Within r2SCAN, MnBiS₂Br in C2/m is found to have a calculated direct band gap of 1.90 eV.

In the lab, NaBO2 (R-3c) shows a volume of 11.08 Å³/atom (diffraction). Within HSE06, NaBO₂ in R3̄c is found to have a volume of 11.0 Å³ per atom.

In the lab, Rb2PtCl6 (Fm-3m) shows a density of 3.94 g/cm³ (cubic, 291 K). vacancy-ordered double perovskite Rb2PtCl6 in Fm-3m was studied in PBE, where its mass density equals 3.58 g/cm3, its energy relative to the most stable decomposition products equals -150 meV per atom and its cohesive energy equals 3.02 eV per atom.

OsRe₃Hf₂ in Ama2 was studied in r2SCAN, where its net spin moment equals 0.00 μB per atom.

Within a learned potential (on structures that it relaxed and DFT didn't), Cs3Fe2W9O30 in P1 (ion: Cs, by: vacancy, directions: 1) is found to have a MLIP migration energy for vacancy-mediated Cs diffusion along the most favorable pathway of 0.95 eV.

Within r²SCANh, Ca₆N₃IF₂ in P3̄m1 is found to have a calculated direct band gap of 2.80 eV, a mass density of 3.51 g/cm3 and an energy relative to the most stable decomposition products of 30 meV per atom.

Within r2SCAN, Al₄MoTi₄ in I4/mmm is found to have a mass density of 4.57 g/cm3, a cohesive energy of 4.63 eV per atom and a DOS at EF of 0.76 per eV per atom.

Mg₃BaSe₄ in I4̄2m was studied in HSEsol, where its volume equals 26.5 Å³ per atom.